Computed values

| formula | space group | system | functional | remark | result | experiment |
|---|---|---|---|---|---|---|
| AlHfMn | Imma, no. 74 | double counting: fixed, bands: pbesol, kelvin: 600 | PBEsol+DMFT at 600 K with a fixed double counting, paramagnetic | - | DMFT gap in the paramagnetic phase 0.0 eV; mass renormalisation factor within DMFT 2.99; Sommerfeld parameter γ per f.u. in dynamical mean-field theory (DMFT) 26.1 mJ/(mol K²); largest screened local moment along one axis from paramagnetic DMFT 1.92 Bohr magnetons; max. local √⟨m_z²⟩ (DMFT) 2.70 Bohr magnetons | - |
| Co2MgNi2Y | Imm2, no. 44 | - | PBEsol+DMFT at 600 K with a fixed double counting, paramagnetic | - | DMFT gap in the paramagnetic phase 0.0 eV; mass renormalisation factor within DMFT 1.87; Sommerfeld parameter γ per f.u. in dynamical mean-field theory (DMFT) 40.0 mJ/(mol K²); max. local √⟨m_z²⟩ (DMFT) 1.52 Bohr magnetons; largest screened local moment along one axis from paramagnetic DMFT 0.64 Bohr magnetons | - |
| Mn3Co3Ga2 | R3m | j: 0.9, double counting: fixed, bands: r2scan, kelvin: 600 | r2SCAN+DMFT at 600 K with J = 0.9 eV and a fixed double counting, paramagnetic | - | DMFT gap in the paramagnetic phase 0.0 eV; largest screened local moment along one axis from paramagnetic DMFT 3.53 Bohr magnetons; max. local √⟨m_z²⟩ (DMFT) 3.70 Bohr magnetons | - |
| Fe4Pt | I4/m, no. 87 | double counting: fixed, kelvin: 600 | r2SCAN+DMFT at 600 K with a fixed double counting, paramagnetic | - | DMFT gap in the paramagnetic phase 0.0 eV | - |
| NiAs-type titanium monoantimonide | P6_3/mmc, no. 194 | double counting: fixed, bands: r2scan, kelvin: 600 | r2SCAN+DMFT at 600 K with a fixed double counting, paramagnetic | - | DMFT gap in the paramagnetic phase 0.0 eV; mass renormalisation factor within DMFT 1.30 | - |
| Fe3PbGe2 | Cmmm | double counting: fixed, kelvin: 600 | r2SCAN+DMFT at 600 K with a fixed double counting, paramagnetic | - | DMFT gap in the paramagnetic phase 0.0 eV; largest screened local moment along one axis from paramagnetic DMFT 1.33 Bohr magnetons; max. local √⟨m_z²⟩ (DMFT) 2.10 Bohr magnetons | - |
| full-Heusler Co2GaMn | - | - | r2SCAN+DMFT at 600 K with a fixed double counting, paramagnetic | - | DMFT gap in the paramagnetic phase 0.0 eV | band gap = 0 eV (L2_1 full Heusler, metallic, no gap) |
| GeMn2Ru | F-43m, no. 216 | - | r2SCAN+DMFT at 600 K with a fixed double counting, paramagnetic | - | DMFT gap in the paramagnetic phase 0.0 eV; max. local √⟨m_z²⟩ (DMFT) 3.22 Bohr magnetons; long-time μ_loc (DMFT) 2.91 Bohr magnetons | - |
| AsNiSb | P2_13, no. 198 | double counting: fixed, bands: r2scan, kelvin: 600 | r2SCAN+DMFT at 600 K with a fixed double counting, paramagnetic | - | DMFT gap in the paramagnetic phase 0.0 eV; mass renormalisation factor within DMFT 1.08; Sommerfeld parameter γ per f.u. in dynamical mean-field theory (DMFT) 2.1 mJ/(mol K²); largest screened local moment along one axis from paramagnetic DMFT 0.00 Bohr magnetons; max. local √⟨m_z²⟩ (DMFT) 1.02 Bohr magnetons | - |
| Al6FeSn2 | P-62m, no. 189 | - | r2SCAN+DMFT at 600 K with a fixed double counting, paramagnetic | - | DMFT gap in the paramagnetic phase 0.0 eV; mass renormalisation factor within DMFT 1.06; Sommerfeld parameter γ per f.u. in dynamical mean-field theory (DMFT) 4.4 mJ/(mol K²); max. local √⟨m_z²⟩ (DMFT) 1.55 Bohr magnetons; largest screened local moment along one axis from paramagnetic DMFT 0.04 Bohr magnetons | - |
| Ni6AlGe | P4/mmm | - | r2SCAN+DMFT at 600 K with a fixed double counting, paramagnetic | - | DMFT gap in the paramagnetic phase 0.0 eV; largest screened local moment along one axis from paramagnetic DMFT 0.10 Bohr magnetons | - |
| CoPr4Sn8 | Pmm2, no. 25 | - | PBEsol+DMFT at 600 K with a fixed double counting, paramagnetic | 4f levels left out; 4f moments left out | DMFT gap in the paramagnetic phase 0.0 eV; mass renormalisation factor within DMFT 1.17; Sommerfeld parameter γ per f.u. in dynamical mean-field theory (DMFT) 18.4 mJ/(mol K²); equal-time local moment from DMFT 1.427 Bohr magnetons; long-time μ_loc (DMFT) 0.35 Bohr magnetons | - |